{"compound": "interface of In0.6875Ga0.3125As0.8125P0.1875 with In0.0625Al0.9375As, coherently strained to (110)-oriented InP", "method": "HSE06 with spin–orbit coupling", "conduction band offset ΔEc (positive if lower in In0.6875Ga0.3125As0.8125P0.1875) [eV]": 0.789, "valence band offset ΔEv (positive if lower in In0.0625Al0.9375As) [eV]": 0.334, "calculated band gap Eg of In0.6875Ga0.3125As0.8125P0.1875 [eV]": 0.674, "calculated band gap Eg of In0.0625Al0.9375As [eV]": 1.80}
{"compound": "Re2SiTa", "space_group": "Fm-3m", "method": "r²SCAN", "ΔEf [eV atom⁻¹]": -0.3}
{"compound": "Fm-3m CaSe(100)/P-62m CaAgP(10-10) heterointerface", "method": "r2SCAN+rVV10 with HSE06 band edges", "valence band offset ΔEv (positive if lower in CaAgP) [eV]": -2.23, "conduction band offset ΔEc (positive if lower in CaAgP) [eV]": 0.479}
{"compound": "CuLaO3", "space_group": "Pbcm", "method": "r2SCAN+U", "ΔEf [eV atom⁻¹]": -2.3}
{"compound": "Fm-3m NaCl(100)/Pbam Bi2Al4O9(001) interface", "method": "r2SCAN+rVV10", "interfacial work of separation [J m-2]": 0.372, "shortest distance across the interface [Å]": 2.38, "interfacial dipole [eV]": 0.168}
{"compound": "Pm-3m NiAl(110) on P42/mnm SnO2(110), fit 2", "method": "r2SCAN+rVV10", "remark": "this method failed a lab check: work of separation", "interfacial work of separation [J m-2]": 1.62}
{"compound": "P63/mmc Ti3Al(0001) on P-3m1 MgBr2(0001)", "method": "r2SCAN+rVV10", "shortest distance across the interface [Å]": 3.33, "interfacial dipole [eV]": 1.04}
{"compound": "Ni2Si2Y", "space_group": "P4/nmm", "method": "r²SCAN", "cell volume per atom [Å³/atom]": 15, "measured": "Ni2Si2Y (I4/mmm): volume = 14.97 Å³/atom (diffraction)"}
{"compound": "Pnma BaCl2(101)/Pnma SrCaGe(101) heterointerface, lattice match 3", "method": "r2SCAN+rVV10 with HSE06 band edges", "valence band offset ΔEv (positive if lower in SrCaGe) [eV]": -4.26, "conduction band offset ΔEc (positive if lower in SrCaGe) [eV]": 1.13}
{"compound": "Pbcn Mo2C(101) on R-3 BaSnF6(11-20)", "method": "r2SCAN+rVV10", "remark": "this method failed a lab check: work of separation", "interfacial work of separation [J m-2]": 0.977}
{"compound": "ZrSeS/PtSeS heterobilayer", "method": "r2SCAN+rVV10", "areal binding energy [meV Å⁻²]": 14.1, "interlayer spacing [Å]": 3.28, "interfacial dipole [eV]": -0.0139}
{"compound": "I-42d CdSnAs2(100)/I-42d AgAlSe2(101) interface", "method": "r2SCAN+rVV10", "interfacial work of separation [J m-2]": 0.547, "shortest distance across the interface [Å]": 2.41, "interfacial dipole [eV]": -0.826}
{"compound": "R-3m PtTe(0001) on P-3m1 MgI2(0001)", "method": "r2SCAN+rVV10 with HSE06 band edges", "remark": "this method failed a lab check: a barrier's change between two metals on one substrate", "barrier height ΦBn [eV]": 2.03, "barrier height ΦBp [eV]": 2.10}
{"compound": "SiO2(0001) (quartz type)–Pt(001) interface", "method": "r2SCAN+rVV10 with HSE06 band edges", "barrier height ΦBn [eV]": 3.32, "measured": "Pt on SiO2 (amorphous): Schottky barrier for electrons = 4.5 eV (film, metal-SiO2-Si(100) tunnel diodes, oxide 2-4 nm, mean value, C-V curves)"}
{"compound": "anatase O2Ti", "space_group": "I41/amd", "system": "partner: Cu(001)", "method": "r2SCAN+rVV10", "DFT (r2SCAN+rVV10) work of adhesion to the copper (001) surface [J m-2]": 0.99, "Wad/W_coh with Cu(001) (r²SCAN+rVV10)": 0.24, "Cu(001) interface energy σ_int from r2SCAN+rVV10 [J m-2]": 1.88}
{"compound": "Co2DySi2", "space_group": "I4/mmm", "method": "the RPA on the volume (on r2SCAN's orbitals)", "V_RPA [Å³/atom]": 14.54, "measured": "volume = 14.71 Å³/atom (diffraction)"}